First-principles data

MgIn2GeN4 (space group I-42m), -0.5% biaxial strain in the (100) plane
functional: DFT (LDA)
computed smallest direct gap: 0.962 eV

Rb₂ThAu₂Te₄ (space group C2/m, No. 12)
functional: r²SCAN50
computed smallest direct gap: 3.362 eV

ZrSnPtS₆ (space group P3m1, No. 156), applied [112̄0]–[11̄00] shear of +2.25%
functional: mBEEF
computed smallest direct gap: 1.561 eV

LaMoN₃ (space group Pmc2₁, No. 26)
functional: mTASK
computed smallest direct gap: 2.030 eV

Li₅PTe (space group P4/mmm, No. 123)
functional: DFT-r2SCAN
computed smallest direct gap: 2.110 eV

KTlO₂ (space group R3m, No. 160)
functional: DFT-HSE06
computed smallest direct gap: 2.132 eV

ThCdNAs (space group R-3m)
functional: TASK
computed smallest direct gap: 1.482 eV

NaPtPS₄ (space group I4/mcm, No. 140), under 1.5 GPa
functional: DFT-HSE06
computed smallest direct gap: 2.825 eV

Li₂O (space group P4₂/mnm, No. 136)
functional: WC
computed smallest direct gap: 3.512 eV

Al2CO (space group P-4m2)
functional: B3LYP
computed smallest direct gap: 2.947 eV

AgF2H (space group P63/mmc), +1.5% shear strain between [1-100] and [0001]
functional: DFT (LDA)
computed smallest direct gap: 1.277 eV

calcium ferrite-type SrIn₂O₄, (001)-plane biaxial strain: -0.8%
functional: PBE0
computed smallest direct gap: 4.333 eV
expt.: unstrained SrIn2O4 (orthorhombic, Pnma): band gap 3.67 eV (powder, diffuse reflectance)

NaAlSnTeSe₃ (space group P1, No. 1), under 2 GPa
functional: DFT-HSE06
computed smallest direct gap: 2.853 eV

Rb2TeBr6 (space group I4/m)
functional: evGW@r²SCAN
computed smallest direct gap: 4.344 eV

SrBeSbH (space group P3m1, No. 156), uniaxially strained by +3% along [0001], zero transverse strain
functional: DFT-HSE06
computed smallest direct gap: 2.774 eV
E(ε) − E(0): 4.161 meV/atom
uniaxial stress (tension positive): 2.317 GPa

In2Te5 (space group I4/m), -4.5% biaxial strain in the (001) plane
functional: mBJ
computed smallest direct gap: 1.182 eV

Hg₂Cd₂S₃Se (space group P3m1, No. 156)
functional: GW (G0W0 from r²SCAN)
computed smallest direct gap: 0.699 eV

Rb₂Ag₂TiSe₄ (space group C222, No. 21)
functional: DD-r²SCANH+SOC
computed smallest direct gap: 3.096 eV

Rb₂Ca₂SbBi (space group P4mm, No. 99), uniaxial strain ∥ [100]: -3%
functional: DFT-r2SCAN
computed smallest direct gap: 1.714 eV

BaSF (space group C2/m, No. 12)
functional: TPSS
computed smallest direct gap: 2.744 eV
expt.: band gap 2.7 eV (optical reflectance)

Ba₃BeN₂O (space group P4/mmm, No. 123)
functional: mBEEF
computed smallest direct gap: 1.137 eV

TiO₂ (space group C2/m, No. 12), using the ZrO₂ cell parameters
functional: DFT-HSE06
computed smallest direct gap: 3.595 eV
expt.: unstrained TiO2 (anatase, I41/amd): smallest direct gap 3.98 eV (experiment quoted from earlier work)

Mg2SSe (space group R-3m)
functional: TASK
computed smallest direct gap: 5.127 eV

In₂Ga₂S₂TeSe (space group Pm, No. 6)
functional: PBEsol0
computed smallest direct gap: 2.639 eV